crystal	symmetry	case	measured	method	remark	result
Bi₂FeAlO₆ (bismuth iron aluminum oxide)	No. 146	-	-	DFT-r2SCAN	not the ground state	maximum spin magnetic moment on a single atom 4.095 Bohr magnetons
KZnMnF6	Imma	-	-	DFT-r2SCAN	-	maximum spin magnetic moment on a single atom 3.730 Bohr magnetons
KRb3Ni2O4	Amm2	-	-	DFT-HSE06	-	maximum spin magnetic moment on a single atom 1.414 Bohr magnetons
NbZrHfVO₈	No. 82	-	-	HSEsol	-	maximum spin magnetic moment on a single atom 1.849 Bohr magnetons
Li2CoCl4	Cmmm	-	ordered moment 2.1 μB (for Co, 1.5 K, zero-field neutron powder diffraction)	DFT-r2SCAN	-	maximum spin magnetic moment on a single atom 2.546 Bohr magnetons
Na₂FeO₃ (sodium iron oxide)	No. 36	-	-	LDA+U	-	maximum spin magnetic moment on a single atom 3.199 Bohr magnetons
CdCoCl4	C2/m	+2.4% biaxial strain in the (100) plane	-	rev-vdW-DF2	-	maximum spin magnetic moment on a single atom 2.501 Bohr magnetons; strain energy per atom 5.604 meV atom⁻¹; ⟨σ∥⟩ (tension positive) 1.859 GPa
Na₃FeP₂ (sodium iron phosphide)	No. 72	-	-	DFT-PBE	-	maximum spin magnetic moment on a single atom 2.640 Bohr magnetons
Li₂CrF₆ (lithium chromium fluoride)	No. 136	+1% uniaxial strain along [001], other dimensions held	-	DFT-PBEsol	-	maximum spin magnetic moment on a single atom 1.919 Bohr magnetons; strain energy per atom -0.005 meV atom⁻¹; uniaxial stress (+ tensile, − compressive) 1.005 GPa
CsCl-type ZrCu	-	-	-	DFT-PBE	doubtful	maximum spin magnetic moment on a single atom 0.110 Bohr magnetons
NaCrSe₂ (sodium chromium selenide)	No. 166	-	ordered moment 2.3 μB (for Cr, neutron diffraction)	DFT-PBE	-	maximum spin magnetic moment on a single atom 3.011 Bohr magnetons
Na₂CoO₂ (sodium cobalt oxide)	No. 15	-	-	DFT-r2SCAN	-	maximum spin magnetic moment on a single atom 2.550 Bohr magnetons